crystal & symmetry & case & experimental value & theory & remark & result \\
\hline
2H-molybdenum(IV) sulfide & No. 194 & bismuth incorporated on the molybdenum sublattice, under +1% of biaxial strain in the (0001) plane, 1 in 8 & - & LDA & doubtful: the moment doesn't fit the electron count, so bands are partly filled on this k-mesh & total spin magnetic moment of the cell 0.804 Bohr magnetons; largest single-site spin moment (m_max) 0.141 Bohr magnetons \\
triclinic Fe3Al2Si3 & No. 2 & bismuth incorporated on the silicon sublattice (11-fold site), 1 in 12 & - & WC & - & total spin magnetic moment of the cell 1 Bohr magnetons; largest single-site spin moment (m_max) 0.367 Bohr magnetons \\
InGaAlN3 & P3m1 & Cd substituting for In (site 1 of 2), 1 in 6 & - & GGA-PBEsol & - & energy of substitution 1.80 eV \\
monoclinic PtPdCu2 & No. 12 & - & - & GGA-PBE & - & volume per atom 14.0 Å³ per atom \\
trigonal Sc2Ge2S5 & No. 164 & atomically thin sheet, 2 layers & - & HSE & - & conduction band minimum below the vacuum level 4.80 eV \\
tetragonal TiZrO4 & No. 125 & - & - & PET-OMat-S (machine-learned potential) & - & volume per atom 10.8 Å³ per atom \\
monoclinic Al2PAs & No. 8 & - & - & PBEsol0 & - & calculated largest gap near EF 2.678 eV; calculated ε(lowest unoccupied) − ε(highest occupied) 2.678 eV \\
GaNbS2Se2 & Pm & - & - & r2SCAN+D3(BJ) & doubtful: the gap is so narrow that the bands may be inverted & directional harmonic mean hole mass ⟨1/mh*⟩⁻¹ 0.266 m_0 \\
hexagonal Mg2PtSi & No. 194 & - & a = 4.254, c = 8.542 Å (diffraction) & LDA & - & cell length a 4.246 Å; c lattice constant 8.393 Å \\
orthorhombic germanium (Ge) & No. 63 & - & Ge (α, Fd-3m): density 5.32 g/cm³ & GGA-PBEsol & - & cell length a 4.019 Å; unit-cell edge length b 11.18 Å; c lattice constant 13.23 Å; density ρ 4.871 g/cm3; avg. NN distance rNN 2.448 Å; shortest distance between non-H atoms 2.446 Å \\
orthorhombic KNaTaNbO6 & No. 47 & - & - & GGA-PBE & doubtful & electron band mass 0.41 m_0 \\
trigonal MgCd2Zn3Se6 & No. 157 & - & - & GGA-PBE & doubtful: the cell isn't fully relaxed & volume per atom 26.5 Å³ per atom \\
ZnTe & F-43m & - & band gap 2.26 eV (298 K) & GGA-PBE & - & calculated minimum vertical band gap 1.092 eV \\
orthorhombic TaNb2 & No. 69 & (001) facet, 14.0 Å film & - & GGA-PBE & - & avg. NN distance rNN 2.806 Å; distance between the top and bottom atomic planes of the slab 11.49 Å; minimum interatomic distance 2.781 Å \\
trigonal NbSSe & No. 164 & atomically thin sheet, 2 layers & - & PBE+D3(BJ) & - & cleavage energy Ecl 0.55 J/m² \\
tetragonal AgPb4O4Cl & No. 85 & atomically thin sheet, 2 layers & - & rev-vdW-DF2 & - & conduction band minimum below the vacuum level 3.20 eV \\
rhombohedral NiFe & No. 166 & - & Fe0.5Ni0.5 (alloy, Fm-3m): ordered moment 2.6 μB (for Fe, neutron diffraction and magnetometry) & GGA-PBEsol & - & density of states within about 0.2 eV of the Fermi energy 0.908 states/eV per atom; average vF 3.495 10⁵ m/s; spin polarization near EF -46.20 %; largest single-site spin moment (m_max) 2.399 Bohr magnetons \\
CuPt-ordered InGaAs2 & No. 160 & germanium incorporated on the indium sublattice, 1 in 7 & - & optB88-vdW & doubtful: it includes the strain energy of another functional's geometry & energy of substitution 0.68 eV \\
PdAuSn8 & C2 & In substituting for Sn (site 1 of 2), 1 in 24 & - & r²SCAN & doubtful: it includes the strain energy of another functional's geometry & energy of substitution -0.24 eV \\
monoclinic SnGe2O6 & No. 15 & - & - & r²SCAN & - & directional harmonic mean hole mass ⟨1/mh*⟩⁻¹ 2.858 m_0 \\
CdMg5O6 & R3 & - & - & GGA-PBEsol & - & calculated band gap Eg 2.31 eV \\
tetragonal nickel monosulfide (NiS) & No. 131 & (101) facet, 14.2 Å film & - & SCAN & - & work function 5.64 eV \\
WNbGeSi3 & Pm & - & - & GGA-PBEsol & - & density of states within about 0.4 eV of the Fermi energy 0.259 states/eV per atom \\
HfTiGe2Si2 & C2 & - & - & LAK & - & density of states within about 0.4 eV of the Fermi energy 0.311 states/eV per atom \\
MnP-type zirconium monotelluride & - & (010) facet, 9.3 Å film & - & GGA-PBEsol & - & density of states within about 0.2 eV of the Fermi energy 0.687 states/eV per atom \\
rhombohedral ScGaAlInO6 & No. 146 & - & - & GGA-PBE & - & calculated largest gap near EF 3.386 eV; calculated ε(lowest unoccupied) − ε(highest occupied) 3.386 eV \\
spinel zinc gallate & No. 227 & neutral gallium vacancy, 28-atom cell, from the pure elements & - & LDA & doubtful: it includes the strain energy of another functional's geometry & energy of formation 9.79 eV \\
orthorhombic BaPbS2O8 & No. 26 & - & - & GGA-PBE & - & ΔHf -1.86 eV per atom \\
rhombohedral YBiGa2O6 & No. 146 & - & - & r²SCAN & doubtful: it includes the strain energy of another functional's geometry & excess enthalpy over a mechanical mixture of R3c BiGaO3 and R3c YGaO3 14.62 meV atom⁻¹ \\
cubic Co2FeSi & No. 225 & - & - & MACE-MPA-0 (machine-learned potential) & - & volume per atom 11.1 Å³ per atom \\
cubic Ta4CP3 & No. 221 & - & - & LDA & doubtful: the cell and its end members may not have kept one structure & excess enthalpy over a mechanical mixture of Fm-3m TaC and Fm-3m TaP 248.0 meV atom⁻¹ \\
hexagonal aluminum monoxycarbide (Al2CO) & No. 187 & neutral aluminum vacancy (next to 3 C and 2 O), 32-atom cell, from the pure elements & - & r2SCAN+rVV10 & doubtful: it includes the strain energy of another functional's geometry & energy of formation 6.09 eV \\